First-principles data

Compound	Space group	System	Method	Theoretical energy gap [eV]	measured
BeCd3S4	I-42m	-	DFT (LDA)	1.44	-
KTlO	C2/m	-1.2% uniaxial strain along [010]	TASK	2.76	-
BaSrLa2N2O2	R3m	R3m order with 40% unlike pairs	DFT-HSE06	2.15	-
Cd₃Pb₃SSe₅	P3m1	-	DFT-r2SCAN	1.16	-
lead manganese tungstate (Pb₂MnWO₆)	Fm-3m	-	TASK	0.90	-
Al₄Pd₅Y	P4/mmm	-	HSE03	0.00	-
SnCu₂Zr	P6₃/mmc	-1.2% isotropic strain within the (0001) plane	DFT-HSE06	0.00	-
low-temperature monoclinic barium bismuth oxide	P2₁/c	+3% isotropic strain within the (001) plane	DFT-HSE06	0.60	-
Cu₂W₃Ta	Cmmm	+3% axial strain in the [010] direction	HISS	0.00	-
PtSnNbS₆	P3m1	-	LAK	0.00	-
GaCoW₄S₈	F-43m	lattice parameters set to Cr₄CoGaS₈ values	DFT-HSE06	0.00	-
D03 SnNi₃	-	-	DFT-HSE06	0.00	SnNi3 (P63/mmc): band gap 0 eV (metallic, no gap)